Calculated properties

| compound | symmetry | system | method | calculated energy gap [eV] | measured |
|---|---|---|---|---|---|
| Tl<sub>2</sub>PbSe<sub>3</sub> | #12 | - | HSE06 hybrid DFT | 0.0 | - |
| WS<sub>2</sub> | #194 | on the lattice of WSe2 | rev-vdW-DF2 | 0.6 | WS2 (P63/mmc): band gap 1.3 eV (single crystal, p-type) |
| InGaN2 | P3m1 | at 6 GPa | RPBE | 0.4 | In0.5Ga0.5N (alloy, wurtzite, P63mc): band gap 1.75 eV (film, 295 K, optical absorption) |
| Sn<sub>3</sub>ZnO<sub>4</sub> | #160 | - | r2SCAN+rVV10 | 1.3 | - |
| GeSe | #186 | - | DFT-LDA | 0.4 | GeSe (Pnma): band gap 1.13 eV (single crystal, room-temperature absorption) |
| KNiF<sub>3</sub> | #123 | at 1.5 GPa | HSE06 hybrid DFT | 5.2 | KNiF3 (cubic perovskite, Pm-3m) at ambient pressure: band gap 6.2 eV (approximate value) |
| PdReTe<sub>4</sub> | #164 | at 3 GPa | DFT-LDA | 0.0 | - |
| BePbF<sub>4</sub> | #62 | - | DFT-LDA | 5.0 | - |
| LiCuTi<sub>4</sub>S<sub>8</sub> | #216 | -2% uniaxial strain along [111] | DFT (PBE) | 0.0 | - |
| Mg<sub>3</sub>Zn<sub>3</sub>SSe<sub>5</sub> | #8 | +0.75% biaxial strain in the (001) plane | HSE06@PBE | 2.6 | - |
| Bi<sub>2</sub>OSBr<sub>2</sub> | #115 | - | HSE03 | 1.8 | - |
| Ag<sub>5</sub>LiF<sub>6</sub> | #164 | -3% biaxial strain in the (0001) plane | DFT (PBE) | 0.0 | - |
| MgCdZn2S4 | P3m1 | -1.5% biaxial strain in the (0001) plane | WC | 1.7 | - |
| KPdIn | #216 | at 1.5 GPa | PBE+rVV10L | 0.0 | - |
| stannite Cu2CdGeSe4 | I-42m | -2.4% biaxial strain in the (001) plane | PBEsol0 | 1.2 | unstrained Cu2CdGeSe4 (stannite, I-42m): band gap 1.29 eV (300 K, indirect) |
| Mg<sub>2</sub>CdCaO<sub>4</sub> | #8 | - | PW91 | 1.9 | - |
| SnZrO3 | R3m | - | r2SCAN meta-GGA | 3.2 | - |
| MgCdZn2Te4 | Cm | - | HSE06@PBE | 2.0 | - |
| SnGe<sub>3</sub>Se<sub>3</sub>Te | #6 | - | HSE06@PBE | 0.7 | - |
| MoWO<sub>6</sub> | #38 | +1.6% biaxial strain in the (001) plane | HSE06@PBE | 2.8 | - |
| montroydite (HgO) | #62 | - | HSE06@PBE | 2.2 | band gap 1.9 eV (montroydite) |
| Al<sub>2</sub>PAs | #160 | - | PBE0@PBE | 2.7 | - |
| KLaF4 | P-6m2 | - | PBE+rVV10L | 4.6 | - |
| Ce<sub>3</sub>ZrO<sub>8</sub> | #123 | - | HSE06 hybrid DFT | 3.5 | - |
| Na<sub>2</sub>AuScF<sub>6</sub> | #225 | - | DFT (PBE) | 0.9 | - |
| Chevrel phase Mo<sub>6</sub>LiS<sub>8</sub> | - | - | DFT-LDA | 0.0 | band gap 0 eV (a metal, no gap) |
| AuAgIn | P63/mmc | - | DFT (PBE) | 0.0 | - |
| MoNbWC<sub>3</sub> | #156 | - | SCAN | 0.0 | - |
| SnSrTiZrO<sub>6</sub> | #216 | - | HSE06 hybrid DFT | 3.5 | - |
| TiGe3O8 | C2/m | - | HSE06 hybrid DFT | 3.5 | - |
| Cu<sub>2</sub>InGaO<sub>4</sub> | #10 | -1% uniaxial strain along [100] | B3LYP | 2.6 | - |
| K<sub>3</sub>IBr<sub>2</sub> | #164 | - | HSE06 hybrid DFT | 4.7 | - |